We ran MACE-MPA-0 (machine-learned potential) on the tetragonal strontium hafnium oxide (100) surface (5.8 Å slab) and found that its surface energy σ is 1.04 J/m^2. When VGeH in P-6m2 is calculated with GGA-PBEsol, the volume is 10.3 Å³/atom. We ran SevenNet-l3i5 (machine-learned potential) on AgZn2Sr in P4/mmm, No. 123 and found that its formation energy is -0.12 eV per atom. We ran GGA-PBE on an O atom occupying a N lattice site (next to 3 In and 1 Sc) in ordered Sc0.5In0.5N in P3m1, No. 156 (substituted fraction x = 1/18) and found that its computed largest spacing between adjacent energy levels near the Fermi level is 1.239 eV and its computed E_LUMO − E_HOMO is 0.000 eV. We ran GGA-PBE on a neutral P-site vacancy in wurtzite gallium(III) phosphide (periodic cell with 36 atoms) (remark: doubtful) and found that its net magnetic moment of the simulation cell (spin only) is 0.213 μB and its max. atomic spin moment m_s is 0.013 μB. When the (11-20) surface of InAl2N3 in P3m1 (8.1 Å film) is calculated with HSE06@PBE, the computed energy gap is 2.13 eV. We ran HSE06@PBE on the (100) surface of In2GaP3 in Imm2 (4.0 Å film) and found that its computed minimum direct band gap is 2.563 eV. As measured, HfGeO4 (I41/a) has a volume of 10.34 Å³/atom (diffraction). When hafnium germanate in P2/c, No. 13 is calculated with GGA-PBEsol, the volume is 12.2 Å³/atom. When Pd4AsP3Br4 in P1 is calculated with GGA-PBE, the As–neighbour distance averaged over the 4 closest atoms is 2.500 Å. We ran PBE+D3(BJ) on a two-dimensional crystal of YLaTe6 in Amm2, No. 38 (2L) and found that its energy of cleavage is 0.40 J/m^2. When the ordered TlCl0.5Br0.5 (11-20) surface in R-3m, No. 166 (4.5 Å slab) is calculated with GGA-PBEsol, the surface energy σ is 0.11 J/m^2. When a P atom occupying a S lattice site in strontium disulfide in I4/mcm, No. 140 (substituted fraction x = 1/16) is calculated with HSE, the computed E_LUMO − E_HOMO is 0.633 eV and the max. atomic spin moment m_s is 0.275 μB. Measurements on bulk LiGaS2 (Pna21) find a band gap of 3.93 eV (300 K, optical absorption). We ran PBE0@PBE on the lithium gallium sulfide (010) surface in Pna21, No. 33 (11.8 Å slab) and found that its computed energy gap is 4.80 eV. We ran GGA-PBE on the (010) surface of HfTiSi2 in P21/m (5.5 Å film) (remark: doubtful: it includes the strain energy of another functional's geometry) and found that its surface energy σ is 1.88 J/m^2. We ran r²SCAN on a neutral Zr-on-Ti antisite (site 1 of 2) in Zr2Ti3N5 in C2/m (30-atom cell) and found that its mean outward displacement of first-shell atoms from the defect site is 0.053 Å and its largest displacement of a host atom is 0.053 Å. When the (11-20) surface of α-LiGaO2 in R-3m (5.8 Å film) is calculated with GGA-PBE (remark: doubtful: it includes the strain energy of another functional's geometry), the surface energy σ is 1.46 J/m^2. When a (10-10)-oriented surface of nickeline (nickel monoarsenide) in P63/mmc, No. 194 (6.3 Å slab) is calculated with GGA-PBE, the surface energy σ is 0.83 J/m^2. When the MoTiSi4 (110) surface in F222, No. 22 (6.1 Å slab) is calculated with rVV10, the DOS within ~0.2 eV of E_F is 0.640 states/eV per atom. When Fe2YSi2 in I4/mmm, No. 139 is calculated with revPBE, the DOS within ~0.2 eV of E_F is 0.925 states/eV per atom. When L12 Ni3Pt is calculated with MEAM (force field), the volume is 12.0 Å³/atom. When the (010) surface of SnSiO4 in Cmmm (12.9 Å film) is calculated with HSE06@PBE, the ionisation energy is 8.60 eV. When HfN (Fm-3m) is measured, the bulk modulus is 260 GPa. We ran PET-OMat-S (machine-learned potential) on δ-hafnium mononitride and found that its B_0 is 255 GPa. When a Zn atom occupying an In lattice site (site 3 of 4) in ordered In0.625Sc0.375N in Cmm2, No. 35 (dopant: Zn, 20%) is calculated with HSE (remark: doubtful), the net magnetic moment of the simulation cell (spin only) is 0.333 μB and the max. atomic spin moment m_s is 0.109 μB. We ran PW91 on the Hf2CN (010) surface in Pmmn, No. 59 (9.1 Å slab) and found that its DOS within ~0.2 eV of E_F is 0.147 states/eV per atom.